DFT results

DFT-PBEsol run on Sc₂FeO₃S [P6̄m2, hexagonal], ferromagnetic configuration finished: atomic volume = 14.3 Å^3/atom
DFT-PBEsol run on ScB12 [Fm-3m], -2.25% biaxial strain in the (110) plane finished: atomic volume = 7.4 Å^3/atom; vs experiment: unstrained ScB12 (Fm-3m): volume 7.80 Å³/atom (diffraction)
DFT-PBE run on B2 nickel monoaluminide, [111] axis strained uniaxially by -2% finished: atomic volume = 12.0 Å^3/atom; vs experiment: unstrained NiAl (Pm-3m): volume 11.96 Å³/atom (diffraction)
MACE-MPA-0+D3(BJ) (machine-learned potential) run on Ge₂S₃Se [P3m1, trigonal] finished: atomic volume = 20.4 Å^3/atom
PET-OMat-S (machine-learned potential) run on Ru₄GeV [P6̄, hexagonal] finished: atomic volume = 14.5 Å^3/atom
DFT-PBE run on rock-salt zirconium(IV) carbide finished: atomic volume = 13.0 Å^3/atom; vs experiment: volume 12.98 Å³/atom (298 K, diffraction)
MACE-MPA-0+D3(BJ) (machine-learned potential) run on hafnium zirconium oxide HfZr₃O₈ [P1, triclinic], [001] axis strained uniaxially by -3% finished: atomic volume = 11.7 Å^3/atom
MACE-MPA-0 (machine-learned potential) run on Co4B3 [C2/c], +1.5% biaxial strain in the (100) plane finished: atomic volume = 8.5 Å^3/atom
DFT (LDA) run on α-caesium lead iodide [Pm3̄m, cubic] finished: atomic volume = 46.9 Å^3/atom; vs experiment: CsPbI3 (Pnma): volume 44.51 Å³/atom (295 K, diffraction)
DFT-PBE run on Sr2ZrTiO6 [P4/mmm], at 15 GPa finished: atomic volume = 12.4 Å^3/atom
SevenNet-0 (machine-learned potential) run on zinc-blende ZnSe, +1% biaxial strain parallel to (111) finished: atomic volume = 24.0 Å^3/atom; vs experiment: unstrained ZnSe (F-43m): volume 22.76 Å³/atom (diffraction)
EAM (force field) run on Ti-Ta-Al compound Ti₃Ta₂Al₁₁ [P4mm, tetragonal] finished: atomic volume = 16.9 Å^3/atom
DFT-PBEsol run on europium cadmium zinc phosphide EuCdZnP₂ [P3m1, trigonal], +1.5% biaxial strain parallel to (112̄0) finished: atomic volume = 20.9 Å^3/atom
DFT-PBE run on quartz (silicon(IV) oxide) [P3₂21, trigonal], -2% biaxial strain parallel to (0001) finished: atomic volume = 12.5 Å^3/atom; vs experiment: unstrained SiO2 (P3221): volume 12.56 Å³/atom (diffraction)
DFT-PBE run on Zn₆SSe₅ [Cm, monoclinic] finished: atomic volume = 23.0 Å^3/atom
DFT-PBEsol run on hafnium palladium silicide HfPdSi [Pnma, orthorhombic] finished: atomic volume = 15.7 Å^3/atom; vs experiment: volume 16.05 Å³/atom (diffraction)
DFT-PBEsol run on hafnium tungsten nitride HfWN₂ [P6̄m2, hexagonal] finished: atomic volume = 10.6 Å^3/atom
rev-vdW-DF2 run on tin platinum selenide Sn₂PtSe₆ [P3̄m1, trigonal], pressurized to 4.5 GPa finished: atomic volume = 22.6 Å^3/atom
PET-OMat-S (machine-learned potential) run on titanium iridium silicide Ti₃IrSi₄ [Pm, monoclinic] finished: atomic volume = 14.5 Å^3/atom
PET-OMAD-S+D3(BJ) (machine-learned potential) run on indium gallium aluminum antimonide InGaAl₂Sb₄ [P1, triclinic], Cm ordered phase, 54% dissimilar pairs finished: atomic volume = 29.2 Å^3/atom
PET-MAD-S 1.6 (machine-learned potential) run on cesium copper bismuth bromide Cs₂CuBiBr₆ [P4/mmm, tetragonal] finished: atomic volume = 34.8 Å^3/atom
DFT (LDA) run on tantalum tungsten sulfide TaWS₄ [P6̄m2, hexagonal] finished: atomic volume = 17.4 Å^3/atom
DFT-r2SCAN run on Sn₃GeSi₂N₈ [Pm, monoclinic], +0.75% biaxial strain parallel to (100) finished: atomic volume = 13.6 Å^3/atom
MACE-MPA-0 (machine-learned potential) run on Ir-In compound Ir₃In [Pm3̄m, cubic] finished: atomic volume = 15.8 Å^3/atom
DFT-PBE run on Ta-Nb-V-Mn compound TaNbV₃Mn [R3m, rhombohedral] finished: atomic volume = 14.7 Å^3/atom
PW91 run on chalcopyrite CuGaTe2 [I-42d], -0.8% biaxial strain in the (001) plane finished: atomic volume = 28.4 Å^3/atom
DFT-PBEsol run on Pt-Rh compound Pt₅Rh₃ [I4/mmm, tetragonal] finished: atomic volume = 14.5 Å^3/atom
PET-OMat-S (machine-learned potential) run on HfGeTi2O8 [P422] finished: atomic volume = 10.1 Å^3/atom
MACE-MPA-0+D3(BJ) (machine-learned potential) run on SnSi₄C₅ [P3m1, trigonal], +1.5% biaxial strain parallel to (112̄0) finished: atomic volume = 11.7 Å^3/atom
DFT-PBEsol run on manganese disulphide (MnS₂) [Fd3̄m, cubic] finished: atomic volume = 17.0 Å^3/atom; vs experiment: MnS2 (Pa-3): volume 18.76 Å³/atom (diffraction)
MACE-MPA-0 (machine-learned potential) run on barium calcium magnesium phosphide BaCaMg₄P₄ [P2/m, monoclinic], +3% biaxial strain parallel to (100) finished: atomic volume = 24.2 Å^3/atom
PET-OMat-S (machine-learned potential) run on Pd-Ni compound PdNi₂ [Immm, orthorhombic] finished: atomic volume = 12.4 Å^3/atom